Simulation summary

pyrochlore Mn2In2O7 (gap: HSE06, wavelength: 589, thickness: 200) was studied in an independent-particle absorption spectrum (r2SCAN+U, shifted to HSE06's gap), where its calculated offset of the absorption edge above Eg equals 0.59 eV, its refractive index at 589 nm equals 2.61 and its birefringence at a wavelength of 589 nm equals 0.000.
orthorhombic La(CN2)F (Cmcm) was studied in rev-vdW-DF2, where its magnetization M equals 0.00 μB per atom.
Within r2SCAN+rVV10, orthorhombic LiClO4 (lithium perchlorate) (Cmcm) is found to have a volume per atom of 11.0 Å^3/atom. In experiments on LiClO4 (Pnma), the volume is 11.91 Å³/atom (173 K, diffraction).
a hcp dysprosium(20-23) slab (P63/mmc) was studied in r2SCAN (remark: perhaps lowered by a distortion), where its specific surface energy equals 1.07 J/m2.
monoclinic Hf3CS3 (P21/m) was studied in r2SCAN+rVV10, where its ωp (E ∥ a) equals 1.18 eV, its plasma frequency ωp along b equals 3.80 eV, its ħω_p,c equals 1.38 eV and its largest principal plasma frequency equals 3.80 eV.
Within r2SCAN+rVV10, monoclinic NaMn3Cl8 (C2/m) is found to have a volume per atom of 22.7 Å^3/atom.
β-NaFeO2-type magnesium silicon nitride (temperature: 300, grain: 1000) was studied in PBEsol, where its largest eigenvalue of the κl tensor at 300 K (Peierls–Boltzmann equation, DFT-PBEsol) equals 55.09 W m-1 K-1, its κl,avg (300 K, isotopically pure, BTE, PBEsol) equals 54.84 W m-1 K-1, its 4ph share of the total scattering rate of heat-carrying phonons in a PBEsol phonon BTE calculation at 300 K equals 2.3 %, its phonon mean free path at 50% cumulative lattice thermal conductivity at 300 K (BTE, PBEsol) equals 194.8 nm, its κL along a at 300 K (PBEsol, phonon BTE) equals 47.92 W m-1 K-1 and its κph,b (300 K, PBEsol BTE) equals 55.09 W m-1 K-1. As measured, it has a thermal conductivity of 21.9 W/(m K) (ceramic).
V2IrC (P63/mmc) was studied in the Boltzmann equation for a metal (r2SCAN, scaled by Ziman's formula, with PBEsol's spin-orbit correction), where its phonon-limited resistivity at 77 K from the Ziman formula (r2SCAN, including any spin-orbit correction) equals 2.48 micro-ohm cm.
Within r2SCAN+rVV10, a monoclinic NaGeSbO5(110) slab (C2/c) is found to have a specific surface energy of 1.41 J/m2.
tetragonal TiTaN2 (P4/mmm) was studied in r2SCAN, where its G equals 179 GPa and its Young's modulus equals 454 GPa.
Within r2SCAN, Fe3Co (P4/mmm) is found to have a calculated density of 8.23 g/cm³, an energy relative to the most stable decomposition products of 4 meV atom⁻¹, an energy of cohesion of 4.80 eV/atom and a DOS at the Fermi level of 0.31 per eV per atom.
Within HSE06, orthorhombic LiAuS (Fddd) is found to have a calculated band gap of 2.09 eV.
orthorhombic Sr3GeBr2 (Immm) was studied in Boltzmann equation in r2SCAN, where its ratio of coherence conductivity κc to total lattice thermal conductivity κL at 300 K (BTE with the r2SCAN functional) equals 8.40 %, its anisotropy factor κ_lat(max)/κ_lat(min) at T = 300 K from the BTE with the r2SCAN meta-GGA equals 3.50, its 300 K lattice thermal conductivity (LTC) in the lowest-κ direction from r2SCAN Boltzmann transport calculations equals 0.63 W m-1 K-1, its ⟨Γ/ω⟩ (phonon BTE, r2SCAN, 300 K) equals 5.66 % and its average lattice thermal conductivity at 300 K from the Boltzmann transport equation with r2SCAN equals 1.40 W m-1 K-1.
Within DD-r2SCANH with spin-orbit coupling, cubic Ca3Bi2Ge3O12 (Ia-3d) is found to have a DD-r²SCANH Eg(min. direct) − Eg(fundamental) of 0.00 eV.
HgAuTeF (P21/m) was studied in r2SCAN, where its calculated minimum direct band gap equals 2.07 eV.
monoclinic Hf2ZrN4 (C2/m) (temperature: 600, bands: hse06, carriers: electrons, doping: 19) was studied in strained cells' levels (r2SCAN, without spin-orbit coupling), where its deformation potential constant E1 for electrons equals 5.6 eV.
Within r2SCAN with independent particles and G0W0's gap, at long wavelengths, orthorhombic Zn2WO4 (Imm2) (gap: G0W0, wavelength: 248, thickness: 500) is found to have a static refractive index in the independent-particle approximation of 2.35 and a long-wavelength birefringence in the independent-particle approximation of 0.511.
monoclinic Cd2Sn2Bi3P (C2) was studied in r2SCAN+rVV10, where its calculated density equals 6.88 g/cm³, its energy relative to the most stable decomposition products equals 78 meV atom⁻¹, its energy of cohesion equals 2.56 eV/atom and its DOS at the Fermi level equals 0.02 per eV per atom.
Within HSE06, orthorhombic MgZn2Se3 (Cmc21) is found to have a Nv*K* (electrons, HSE06) of 1, a smallest principal electron effective mass (HSE06) of 0.16 m0, a HSE06 electron effective mass along the heaviest direction of 0.18 m0, a minimum vertical separation between the two lowest conduction bands near the CBM (HSE06) of 0.98 eV, an assured n-type complexity factor calculated with the HSE06 hybrid functional of 1 and an assured m*_DOS,e (HSE06) of 0.16 m0.
Tl2SnTe5 (I4/mcm) was studied in r2SCAN+rVV10, where its G equals 14 GPa and its Young's modulus equals 35 GPa.
CsCrV2O7 (P2/c) was studied in r2SCAN+U (remark: the magnetic order is undecided), where its magnetization M equals 0.27 μB per atom.
tetragonal Gd2CuO4 (gadolinium cuprate) (I4/mmm) was studied in r2SCAN+U with independent particles and r2SCAN+U's gap, where its IPA optical dielectric constant equals 5.72 and its linear absorption coefficient at a wavelength of 589 nm equals 17.94 per μm. In the lab, Gd2CuO4 (I4/mmm) shows an electronic permittivity of 5.9 (single crystal, in the basal plane, 300 K, infrared reflectance).
Within optB86b-vdW, NbTe3 (Cmcm) is found to have an enthalpy of formation of -0.38 eV/atom.
tetragonal Sr2CuTeO6 (strontium copper tellurate) (I4/m) was studied in r2SCAN+U with the gap of HSE06, with independent particles, where its Im(ñ) of the film at 193 nm equals 0.48 and its n_film(193 nm) equals 2.05.